formula; space group; system; functional; remark; result; observed
S3SeSnZr; Imm2; -; HSE; -; "calculated widest band gap in the vicinity of the Fermi level 0.740 eV; calculated energy separation between the highest filled and lowest empty states 0.740 eV"; -
GeBi4Te7; P-3m1; Br substituting for Te (site 3 of 4), 1 in 21; rVV10; -; "calculated widest band gap in the vicinity of the Fermi level 0.378 eV; calculated energy separation between the highest filled and lowest empty states 0.000 eV"; undoped GeBi4Te7 (P-3m1): band gap 0.21 eV (powder, temperature dependence of resistivity in the intrinsic region)
wurtzite-stannite CdCu2S4Si; -; -; Hartree-Fock; -; "calculated widest band gap in the vicinity of the Fermi level 9.255 eV; calculated energy separation between the highest filled and lowest empty states 9.255 eV"; band gap 2.45 eV (orthorhombic)
Cl6IrLiNa2; R3; neutral Ir-site vacancy, 40-atom cell; HSE; -; "calculated widest band gap in the vicinity of the Fermi level 2.224 eV; total magnetization of the cell 3 μB; maximum local spin moment 0.517 μB"; -
CdMgO4Zn2; I-4; neutral Zn-on-Cd antisite, 32-atom cell; GGA-PBEsol; -; "calculated widest band gap in the vicinity of the Fermi level 0.881 eV; calculated energy separation between the highest filled and lowest empty states 0.881 eV"; -
SrCaPI; R3m; La substituting for Ca, 1 in 7; HSE; -; "calculated widest band gap in the vicinity of the Fermi level 2.157 eV; calculated energy separation between the highest filled and lowest empty states 0.000 eV"; -
GaIn2N5Sc2; R-3m; neutral In-site vacancy, 30-atom cell; r²SCAN; doubtful: the moment doesn't fit the electron count, so bands are partly filled on this k-mesh; "calculated widest band gap in the vicinity of the Fermi level 1.955 eV; calculated energy separation between the highest filled and lowest empty states 0.000 eV"; -
WMo3S4Se4; Imm2; As substituting for S (next to 2 Mo and 1 W), 25% As; HSE; -; "calculated widest band gap in the vicinity of the Fermi level 0.701 eV; calculated energy separation between the highest filled and lowest empty states 0.000 eV"; -
Si2CN4; Aea2; Ir substituting for Si, 25% Ir; GGA-PBEsol; -; "calculated widest band gap in the vicinity of the Fermi level 1.771 eV; calculated energy separation between the highest filled and lowest empty states 0.000 eV"; -
Ge2Si3Sn; I-4m2; Sn-site As, 11.1% As; HSE; -; "calculated widest band gap in the vicinity of the Fermi level 0.324 eV; calculated energy separation between the highest filled and lowest empty states 0.000 eV"; -
MgSn3O4; -; neutral Sn vacancy (site 1 of 2) in a sheet, 32-atom cell; r²SCAN; -; "calculated widest band gap in the vicinity of the Fermi level 1.759 eV; calculated energy separation between the highest filled and lowest empty states 0.581 eV"; -
S4Se3Zn7; R3; neutral S-site vacancy (site 2 of 2), 28-atom cell; GGA-PBEsol; -; "calculated widest band gap in the vicinity of the Fermi level 1.977 eV; calculated energy separation between the highest filled and lowest empty states 1.977 eV"; -
Hg3ZrSe2Cl6; P21/c; -; optB86b-vdW; -; "calculated widest band gap in the vicinity of the Fermi level 2.496 eV; calculated energy separation between the highest filled and lowest empty states 2.496 eV"; -
ClHMnO; Cmc21; -; r²SCAN; -; "calculated widest band gap in the vicinity of the Fermi level 3.164 eV; calculated energy separation between the highest filled and lowest empty states 3.164 eV"; -
BiAlO3; P4mm; Cd substituting for Al, 1 in 8; r2SCAN+D3(BJ)-ATM; doubtful: the moment doesn't fit the electron count, so bands are partly filled on this k-mesh; "calculated widest band gap in the vicinity of the Fermi level 2.256 eV; calculated energy separation between the highest filled and lowest empty states 0.000 eV"; -
Br6Ge2Pb; R-3m; neutral Ge-on-Pb antisite, 36-atom cell; GW (G0W0 from PBEsol); doubtful: the cells may differ in a second way, such as a distortion that only some of them made, so their differences needn't come from the stated change; "calculated widest band gap in the vicinity of the Fermi level 3.038 eV; calculated energy separation between the highest filled and lowest empty states 3.038 eV"; -
IrO12Sc6; R-3; neutral H at an interstitial site, 38-atom cell; r²SCAN; -; "calculated widest band gap in the vicinity of the Fermi level 2.248 eV; calculated energy separation between the highest filled and lowest empty states 0.120 eV"; -
silicon (Si); P2221; neutral Si vacancy (site 3 of 7), 72-atom cell; HSE; -; "calculated widest band gap in the vicinity of the Fermi level 0.532 eV; calculated energy separation between the highest filled and lowest empty states 0.532 eV"; undoped Si (phase not stated): band gap 1.12 eV (298 K, indirect, bulk)
RbLiCl2; Cmcm; S substituting for Cl (4-fold site), 1 in 24; HSE; -; "calculated widest band gap in the vicinity of the Fermi level 3.221 eV; calculated energy separation between the highest filled and lowest empty states 2.077 eV; total magnetization of the cell 1 μB; maximum local spin moment 0.668 μB"; -
Zn2SnSe4; P-42m; neutral Zn vacancy, 28-atom cell; LAK; -; "calculated widest band gap in the vicinity of the Fermi level 0.807 eV; calculated energy separation between the highest filled and lowest empty states 0.807 eV"; -
In4AlPSb4; Cm; -; r2SCAN+D3(BJ)-ATM; -; "calculated widest band gap in the vicinity of the Fermi level 0.426 eV; calculated energy separation between the highest filled and lowest empty states 0.426 eV"; -
GeLa2O9Zr2; C2/m; O-site F (site 7 of 7), 1 in 18; AM05; -; "calculated widest band gap in the vicinity of the Fermi level 3.781 eV; calculated energy separation between the highest filled and lowest empty states 0.000 eV"; -
Ga7InSe5Te3; P3m1; Ga-site Sn (site 3 of 7), 1 in 21; DD-RSH-CAM; -; "calculated widest band gap in the vicinity of the Fermi level 0.779 eV; maximum local spin moment 0.123 μB"; -
rhombohedral Bi2Se3; R-3m; -; LDA (VWN); -; "calculated widest band gap in the vicinity of the Fermi level 0.233 eV; calculated energy separation between the highest filled and lowest empty states 0.233 eV"; optical gap 0.29 eV (295 K, onset of interband absorption in infrared transmittance)